Computed values

Q: What does r2SCAN+rVV10 give for sodium iridate (Na2IrO3) [C2/m] (remark: without LO-TO splitting)?
A: The highest-frequency Γ mode without LO–TO splitting is 577 cm^-1.

Q: What does B3LYP give for olivine-type ZnTm2S4 (remark: 4f levels left out)?
A: The calculated lowest direct bandgap is 3.81 eV.
When ZnTm2S4 (Pnma) is measured, the band gap is 3.6 eV (olivine type).

Q: What does revTPSS give for yttrium nickel borocarbide (YNi2B2C) [I4/mmm]?
A: The unit cell dimension a is 3.510 Å and the c is 10.343 Å.
Experimentally, it has a = 3.533 Å (diffraction).

Q: What does optB86b-vdW give for rock-salt hafnium nitride?
A: The bulk elastic modulus is 285 GPa.
Experiment gives it a bulk modulus of 260 GPa.

Task: estimate the PBE0 result for hübnerite (manganese tungstate).
Answer: calculated lowest direct bandgap 4.39 eV

Q: What does rev-vdW-DF2 give for lanthanum ferrite perovskite [Pnma]?
A: The average volume per atom is 11.4 Å³ per atom.
When it is measured, the volume is 12.10 Å³/atom (50 K, diffraction).

Q: What does PBE+D3 give for mullite-type Ga4Bi2O9?
A: The calculated lowest direct bandgap is 2.93 eV.
As measured, it has a band gap of 2.75 eV (powder).

Task: estimate the vdW-DF3-opt2 result for tellurium tetrachloride (TeCl4) [C2/c].
Answer: formation energy -0.78 eV/atom
Experimentally, it has a formation enthalpy of -77.2 kcal/mol, or -0.67 eV/atom (298 K).

Task: estimate the HISS result for ZnMn2As2 [P-3m1] (r2SCAN-optimized structure).
Answer: calculated E_gap 1.29 eV

Task: estimate the r2SCAN+D3 result for Pt3Nb [P21/m].
Answer: average volume per atom 15.4 Å³ per atom
In experiments on it, the volume is 15.35 Å³/atom (diffraction).

Q: What does optB86b-vdW give for B2 cobalt aluminide?
A: The elastic constant C33 is 314 GPa, the elastic constant C44 is 145 GPa and the elastic constant C66 is 145 GPa.

Task: estimate the DFT-HSE06 result for ZrLa2S5 [Pnma] (r2SCAN-optimized structure).
Answer: calculated lowest direct bandgap 1.87 eV